Simulation summary

* CrHf2N4Ti (I-4m2), (100)-oriented surface, film thickness 8.8 Å: r²SCAN+rVV10 net spin moment 0.41 Bohr magnetons per atom
* Ca2Ga3InZn4 (P-4m2): optB88-vdW electronic density of states near the Fermi level (within about 0.4 eV) 0.349 states/eV per atom
* dicalcium stannate (Pbam): HSE06 unit cell dimension a 5.737 Å, lattice constant b 9.741 Å, lattice constant c 3.260 Å, density 4.792 g cm⁻³, average nearest-neighbour interatomic distance 2.149 Å, shortest interatomic distance 2.023 Å [observed: a = 5.75, b = 9.699, c = 3.266 Å (orthorhombic Pb2PtO4-type, powder XRD, on the paper's own axes)]
* MoSi2-type AlAu2: HSE06 electronic density of states near the Fermi level (within about 0.2 eV) 0.207 states/eV per atom, average Fermi velocity 13.24 10⁵ m/s
* PdNb2TeSe5 (Cm): rev-vdW-DF2 (remark: doubtful: it includes the strain energy of another functional's geometry) ΔHf -0.62 eV per atom
* Ag6La5Sr (Cmmm): r2SCAN electronic density of states near the Fermi level (within about 0.4 eV) 0.880 states/eV per atom
* Ga4Al3As7 (P1), neutral Al-on-Ga antisite (site 1 of 2), 42-atom cell, from the pure elements: HSE06 (remark: doubtful: it includes the strain energy of another functional's geometry) formation energy E_f -0.33 eV
* Co4Ge2Si2Zr3 (Immm), neutral antisite cobalt on the germanium sublattice (Co_{Ge}), supercell of 33 atoms: MS-B86bl electronic density of states near the Fermi level (within about 0.4 eV) 0.711 states/eV per atom
* FeGa (R-3m), copper replacing iron (Cu_{Fe}) (site 1 of 3), 1-in-13 replacement: r²SCAN+rVV10 (remark: doubtful: it includes the strain energy of another functional's geometry) substitution energy 0.69 eV
* MoTa4V, (110)-oriented slab, around 9 angstroms thick, outermost vanadium swapped out for chromium: TM WF 4.71 eV
* Ge2Sc2Se5 (Cm), (010)-oriented surface, film thickness 10.9 Å: HSE06 E_vac − E_CBM 3.29 eV
* BaIr4Ge6 (I-42m), neutral Ir vacancy, 33-atom cell: LDA electronic density of states near the Fermi level (within about 0.4 eV) 0.320 states/eV per atom
* La8Si5As (I-4), neutral La vacancy (site 2 of 2), 28-atom cell, from the pure elements: WC (remark: doubtful: it includes the strain energy of another functional's geometry) formation energy E_f 3.20 eV
* Cl6Ta2Zn (C2/m): rev-vdW-DF2 ΔHf -1.11 eV per atom
* CoSnF6 (R-3), Cu substituting for Co, 1 in 4: r²SCAN+rVV10 (remark: doubtful: it includes the strain energy of another functional's geometry) substitution energy 1.66 eV
* Al6GaP6Sb (Cm), indium replacing aluminum (In_{Al}) (site 4 of 6), 1-in-18 replacement: PBEsol substitution energy 0.71 eV